At the PBE+D3(BJ) level, hexagonal MoWS2Se2 in P-6m2 ((0001) in-plane biaxial strain of -4.5%) shows a lowest q = 0 optical phonon frequency ν_opt (minus sign if imaginary) of 32.44 1/cm, a direction-averaged optical dielectric constant of 13.53 and an orientationally averaged refractive index in the long-wavelength limit of 3.678.
At the PBE+D3(BJ) level, orthorhombic Zr2N2ClBr in Pmm2 shows a compression modulus of 41 GPa.
At the AM05 level, a sheet of HfTiSe2Te2 shows a density of states within about 0.2 eV of the Fermi energy of 0.309 states/eV per atom.
At the PBEsol+D3 level, KCdCl3 in Pm-3m shows an average volume per atom of 27 Å^3/atom.
At the DFT (PBEsol) level, a 2D sheet of SnO2 shows a calculated smallest valence-to-conduction band gap at the same k-point of 3.098 eV.
At the DFT (PBEsol) level, Hg3S2Te in P3m1 shows an E_form of -0.1 eV/atom.
According to r2SCAN+D3(BJ), monoclinic PtHfSe4 in C2/m ((100) in-plane biaxial strain of -1.6%) has an average volume per atom of 23 Å^3/atom.
According to rVV10, Sn4ZrSe10 in P-3m1 (on the lattice of Sn4GeSe10) has a calculated smallest valence-to-conduction band gap at the same k-point of 0.663 eV.
According to vdW-DF-cx, tetragonal ReWO6 in P4/mmm (at 5 gigapascals) has a calculated band gap of 0.0 eV.
At the vdW-DF-cx level, monoclinic In2ScYN4 in Cm (under +4.5% shear between [001] and [010]) shows a CBM effective mass of 0.15 m0.
According to r2SCAN+D3(BJ), tetragonal ZnSnO2 in P4mm has an average volume per atom of 17 Å^3/atom.
According to PET-MAD-S 1.6 (machine-learned potential), tetragonal BaNa4S2Br2 in P4/mmm has a lowest q = 0 optical phonon frequency ν_opt (minus sign if imaginary) of 22.24 1/cm.
According to DFT (PBE), TaNb4C5 in R-3m has an average volume per atom of 11 Å^3/atom.
At the DFT (PBE) level, orthorhombic NbGeO4 in Cmmm shows an elastic-constant Debye temperature T_D of 671.1 K.
At the MEAM (force field) level, fcc Pd shows an average volume per atom of 15 Å^3/atom. In experiments on it, the volume is 14.75 Å³/atom (diffraction).
At the DFT (PBEsol) level, tetragonal InAl3N4 in I4/mmm (+2.4% axial strain in the [001] direction) shows an average volume per atom of 10 Å^3/atom.
According to DFT (PBE), cubic Ti2SrBaO6 in Fm-3m (-0.5% axial strain in the [110] direction) has a calculated band gap of 1.8 eV. Experiment gives Ba0.5Sr0.5TiO3 (alloy, Pm-3m) an optical gap of 3.96 eV (film).
According to HSE06 hybrid DFT, CrAlO2Cl2 in Pmm2 (+1.5% uniaxial strain along [010]) has a calculated band gap of 3.7 eV.
At the PW91 level, orthorhombic V2TiSi6 in C222 shows a density of states within about 0.2 eV of the Fermi energy of 0.349 states/eV per atom.
At the revTPSS level, trigonal ScGe2SbTe5 in P3m1 ((0001) in-plane biaxial strain of +2%) shows a calculated smallest valence-to-conduction band gap at the same k-point of 0.423 eV.
At the DFT (PBEsol) level, phenacite-type Ge3N4 shows a lowest q = 0 optical phonon frequency ν_opt (minus sign if imaginary) of 105.0 1/cm and a direction-averaged optical dielectric constant of 5.186.
At the PET-OMAD-S (machine-learned potential) level, cubic InSr3 in Fm-3m shows an average volume per atom of 38 Å^3/atom.
At the DFT-LDA level, rock salt InP shows a density of states within about 0.2 eV of the Fermi energy of 0.536 states/eV per atom and an avg. Fermi velocity v_F of 7.662 10⁵ m/s.
At the PBE+D2 level, monoclinic AsAl2BN4 in Cm (at 6 gigapascals) shows a calculated band gap of 0.9 eV.